EDIP (force field) gives 14H-silicon carbide (P3m1, #156) a volume of 10.4 Å³/atom. In experiments on SiC (P3m1), the volume is 10.35 Å³/atom (diffraction).